DFT results

DFT (PBE) run on LiFeP₂O₇ [P2₁], uniaxial [001] strain of -1% (remark: not the ground state; doubtful) finished: calculated electronic band gap = 1.01 eV [experiment: unstrained LiFeP2O7 (P21): optical gap 2.58 eV (single crystal, absorption edge in optical transmission)]
MS2 run on CuBiOCl2 [Cmcm] (remark: doubtful: it includes the strain energy of another functional's geometry) finished: E_f = -0.72 eV/atom
DFT-LDA run on ordered Ba₀.₅Sr₀.₅CaSn [Pmn2₁] (remark: doubtful: the gap is so narrow that the bands may be inverted) finished: hole effective mass (harmonic mean over directions) = 0.360 m_0
PET-OMAD-S (machine-learned potential) run on In₃Ga₂AsN₆ [P3m1] finished: E_f = 0.00 eV/atom
DFT (PBEsol) run on ordered K₀.₅Li₀.₅TaO₃ [C2], +2% (010) biaxial strain, out-of-plane dimension fixed (remark: doubtful) finished: hole effective mass (harmonic mean over directions) = 1.711 m_0
DFT (PBE) run on MgCdZnO₃ [Imm2], uniaxial [100] strain of +3%, laterally clamped (remark: doubtful) finished: average high-frequency dielectric constant = 5.159, polarization-averaged long-wavelength refractive index = 2.271
DFT (PBEsol) run on SbFeO₃ [R3c], +1% (0001) biaxial strain, out-of-plane dimension fixed finished: mean nearest-neighbor separation = 1.954 Å, shortest Fe nearest-neighbour distance = 1.923 Å, maximum distance from Fe to its first-shell neighbors = 2.160 Å
DFT (PBE) run on Hf2SnSiO8 [I-4m2] finished: electron band mass = 0.56 m_0
r2SCAN0 run on ordered Hg₀.₅Zn₀.₅Se [P3m1], at a pressure of 1.5 GPa finished: calculated smallest direct gap = 1.241 eV
rigid-ion Morse (force field) run on Sr₂CaO₃ [P-3m1], +1.2% (0001) biaxial strain finished: lowest optical-branch frequency at the BZ center (negative for an imaginary mode) = 109.1 cm⁻¹
PBE+D3 run on AlB₅N₆ [P-62m], uniaxial [1-100] strain of -4.5% finished: electron band mass = 0.69 m_0
optB86b-vdW run on MnAu₂ [I4/mmm] finished: density of states within about 0.2 eV of the Fermi energy = 0.332 states/eV per atom, Fermi-surface average of vF = 7.752 10⁵ m/s, near-EF spin polarization = -5.85 %, maximum site-projected spin moment = 3.788 μ_B [experiment: ordered moment 3 μB (CaC2 type, for Mn)]
HSE06 hybrid DFT run on YTe₂I₂, atomically thin sheet finished: VBM depth below vacuum = 6.11 eV
r2SCAN meta-GGA run on TiSi₃O₈ [I-42d], ordered I-4 structure finished: energy relative to the P-4m2 ordering = -15.06 meV atom⁻¹
rSCAN run on GaAl₅As₆ [Pmm2] (remark: doubtful) finished: electron band mass = 0.33 m_0
DFT (PBE) run on Mg2SSe [P4/mmm], -1.5% uniaxial strain along [110] finished: hole effective mass (harmonic mean over directions) = 0.404 m_0, E_strain = 1.744 meV atom⁻¹, tension-positive uniaxial stress = -1.848 GPa
DFT (PBEsol) run on Nb3WO8 [Cmmm], -1% biaxial strain in the (010) plane finished: calculated electronic band gap = 0.00 eV
DFT-LDA run on AlN (remark: without LO-TO splitting) finished: top zone-centre optical mode = 733 cm⁻¹ [experiment: AlN (F-43m): highest zone-centre phonon 646 cm⁻¹ (film, infrared spectroscopic ellipsometry)]
vdW-DF-C09 run on β-Nb₂N [P-31m] (remark: doubtful: it includes the strain energy of another functional's geometry) finished: E_f = -1.24 eV/atom [experiment: formation enthalpy -255.6 kJ/mol (298.15 K, combustion bomb calorimetry)]
DFT (PBE) run on B₂NP [R3m], +2% (0001) biaxial strain finished: (0001) out-of-plane strain = -0.455 %
PBE+D4 run on ordered In₀.₇₅Ga₀.₂₅P [P-43m], uniaxial [111] strain of -1% finished: calculated smallest direct gap = 0.796 eV [experiment: In0.75Ga0.25P (P63mc): band gap 1.6 eV (nanostructure, 10 K, photoluminescence assigned to band-to-band emission)]
PW91 run on CaMg₂I₆, atomically thin sheet finished: EA = 2.79 eV
r2SCAN meta-GGA run on TiMoGeSi3 [Amm2] finished: cell volume per atom = 14.1 Å³ per atom
DFT (PBEsol) run on Ti₂CdPb [Pmmm], +1.5% (001) biaxial strain, out-of-plane dimension fixed finished: density of states within about 0.2 eV of the Fermi energy = 0.852 states/eV per atom, Fermi-surface average of vF = 3.108 10⁵ m/s, E_strain = 5.796 meV atom⁻¹, mean in-plane stress (negative in compression) = 3.307 GPa